Computed values

NaBiTi2O6 in No. 146 | G0W0 with spin-orbit coupling | computed band gap: 4.02 eV; vs observed: Bi0.5Na0.5TiO3 (rhombohedral perovskite, R3c): band gap = 3.3 eV
SrMg14FeSi8O32 in No. 2 | r2SCAN+U (remark: the magnetic order is undecided) | magnetic moment: 0.07 μB per atom
NdHf4N6 in No. 63 | DFT (r2SCAN) | formation energy: -1.92 eV per atom
Ba4Bi2O in I4mm, Te on Bi's site | a hydrogen-like model (on r2SCAN+rVV10's band mass) (remark: a hydrogen-like estimate) | defect's donor level by HSE06, below the conduction-band bottom: 0.01 eV | defect's deepest level by HSE06, from the nearer band edge: 0.01 eV